{"compound": "RuPtAl4", "space_group": "R-3m", "system": "Hg substituting for Al (4-fold site), 1 in 16", "method": "mBEEF", "density of states within about 0.4 eV of the Fermi level [states/eV per atom]": 0.403}
{"compound": "SrSn2Te3", "space_group": "P-3m1", "system": "(11-20) slab, 11.3 Å slab", "method": "DFT-LDA", "electron affinity [eV]": 3.87}
{"compound": "γ-Ni2SiO4", "measured": "Ni2SiO4 (Pnma): ordered moment 2.08 μB (for Ni, 2 K, neutron powder diffraction)", "method": "r2SCAN50", "computed widest gap near the Fermi level [eV]": 9.184, "computed gap between filled and empty levels [eV]": 9.184, "largest spin moment on one atom [μB]": 1.806}
{"compound": "InGa4Al", "space_group": "C2/m", "system": "(010) surface, 9.6 Å film", "method": "HSE06 hybrid DFT", "computed band gap [eV]": 0.00}
{"compound": "Nb2Mo2O9N", "space_group": "P1", "system": "close pair", "method": "PET-OMAD-S (machine-learned potential)", "interaction energy of the pair (negative for attraction) [eV]": -0.840}
{"compound": "YNiAl4Ge2", "space_group": "R-3m", "system": "(11-20) slab, 6.1 Å slab", "method": "r2SCAN meta-GGA", "density of states within about 0.2 eV of the Fermi level [states/eV per atom]": 0.365}
{"compound": "HgAs2", "space_group": "P-3m1", "system": "(11-20) surface, 7.4 Å film", "method": "HSE06 hybrid DFT", "computed band gap [eV]": 1.05}
{"compound": "Dy2Pd2Cd", "space_group": "P4/mbm", "method": "r2SCAN meta-GGA", "remark": "doubtful: the cell isn't fully relaxed", "computed band gap [eV]": 0.00}
{"compound": "Sc5Pd2As", "space_group": "Fmmm", "system": "neutral Pd vacancy (V_Pd), relative to the pure elements, supercell of 32 atoms", "method": "BEEF-vdW", "remark": "doubtful: it includes the strain energy of another functional's geometry", "defect formation energy [eV]": 2.28}
{"compound": "Ba3CaTa2O9", "space_group": "P-3m1", "system": "W atom occupying a Ta lattice site (W_Ta), 1 out of 6", "method": "r2SCAN+rVV10", "substitution energy [eV]": 3.58}
{"compound": "BaZnBiSb", "space_group": "C2/m", "system": "neutral Sb on the Bi site (Sb_Bi), supercell size: 32 atoms", "method": "HSE06 hybrid DFT", "density of states within about 0.4 eV of the Fermi level [states/eV per atom]": 0.162}
{"compound": "ZnGa2Po3Te", "space_group": "Cm", "method": "DFT (PBEsol)", "density [g/cm³]": 7.212, "mean distance to the nearest neighbour [Å]": 2.684, "lattice constant a [Å]": 8.579, "lattice constant b [Å]": 8.489, "lattice constant c [Å]": 7.404, "β of the conventional cell [°]": 125.0}
{"compound": "Rh8Cu", "space_group": "I4/mmm", "system": "(1 0 0) slab, 8.0 Å slab", "method": "HSEsol", "remark": "doubtful: it includes the strain energy of another functional's geometry", "surface energy [J/m2]": 2.61}
{"compound": "Hf3Ni4Si4", "space_group": "Immm", "system": "Y atom occupying a Hf lattice site (Y_Hf) (6-fold site), 1 out of 9", "method": "r2SCAN meta-GGA", "density of states within about 0.4 eV of the Fermi level [states/eV per atom]": 0.379}
{"compound": "HfZr3STe7", "space_group": "P3m1", "system": "Ti atom occupying a Hf lattice site (Ti_Hf), 1 out of 4", "method": "HSE06+D3(BJ)", "substitution energy [eV]": 0.59}
{"compound": "HfTiInN", "space_group": "P-3m1", "method": "PET-MAD-S 1.6 (machine-learned potential)", "bulk modulus [GPa]": 125}
{"compound": "YbAuSb", "system": "(10-10) surface slab, ca. 8 Å thick, outermost gold exchanged for copper", "method": "HSE06 hybrid DFT", "ionization energy [eV]": 4.41}
{"compound": "CuF3", "space_group": "P6322", "system": "neutral O interstitial, 24-atom cell, Cu-rich", "method": "MACE-MPA-0 (machine-learned potential)", "defect formation energy [eV]": 1.84}
{"compound": "Pt2In3", "space_group": "P-3m1", "system": "Bi atom occupying an In lattice site (Bi_In) (6-fold site), 1 out of 18", "method": "HSE06 hybrid DFT", "density of states within about 0.4 eV of the Fermi level [states/eV per atom]": 0.229}
{"compound": "Co2Al5", "space_group": "P63/mmc", "system": "Ga atom occupying an Al lattice site (Ga_Al) (next to 10 Al and 3 Co), 1 out of 20", "method": "HSE06 hybrid DFT", "substitution energy [eV]": 0.26}
{"compound": "AgPSe", "space_group": "Pnma", "system": "(1 0 0) slab, 6.1 Å slab", "method": "MS-PBEl", "remark": "doubtful: it includes the strain energy of another functional's geometry", "surface energy [J/m2]": 0.07}
{"compound": "Nb2TaMo", "space_group": "Fm-3m", "method": "r2SCAN meta-GGA", "computed band gap [eV]": 0.00}
{"compound": "CsRbTlBi", "system": "(010) surface slab, ≈9-Å-thick layer with the outermost Rb substituted by K, indices in the ordered crystal's lattice basis", "method": "r2SCAN meta-GGA", "ionization energy [eV]": 2.11}
{"compound": "Li2VGeO5", "space_group": "P4/nmm", "method": "HSEsol", "computed gap between filled and empty levels [eV]": 3.337, "largest spin moment on one atom [μB]": 0.768}
{"compound": "KCd2F5", "space_group": "Immm", "system": "(100) surface, 8.7 Å film", "method": "r2SCAN meta-GGA", "surface energy [J/m2]": 0.62}
{"compound": "Co4Pt5Ni4", "space_group": "I4/m", "system": "(1 0 0) slab, 9.4 Å slab", "method": "DFT (PBEsol)", "net moment [μB/atom]": 0.97}
{"compound": "La3SbO7", "space_group": "Cmcm", "system": "neutral La vacancy (V_La) (7-fold site), relative to the pure elements, supercell of 44 atoms", "method": "DFT (PBEsol)", "defect formation energy [eV]": 13.76}
{"compound": "LaPd2Rh2Hg", "space_group": "Imm2", "method": "MACE-MPA-0 (machine-learned potential)", "energy of formation [eV/atom]": -0.45}
{"compound": "HfIrSn", "space_group": "F-43m", "system": "(110) surface, 6.7 Å film", "method": "HSE06 hybrid DFT", "density of states within about 0.2 eV of the Fermi level [states/eV per atom]": 0.691}
{"compound": "RhCu8", "space_group": "I4/mmm", "method": "HSE06 hybrid DFT", "computed band gap [eV]": 0.00}
{"compound": "ZnSnPSb", "space_group": "Cc", "system": "(0 1 0) slab, 8.4 Å slab", "method": "HSE06 hybrid DFT", "mean distance to the nearest neighbour [Å]": 2.483, "distance between the film's outermost nuclei [Å]": 6.936, "shortest distance between two atoms [Å]": 2.348}
{"compound": "ZrCu7Al5", "space_group": "Cm", "method": "DFT-LDA", "density of states within about 0.4 eV of the Fermi level [states/eV per atom]": 0.298}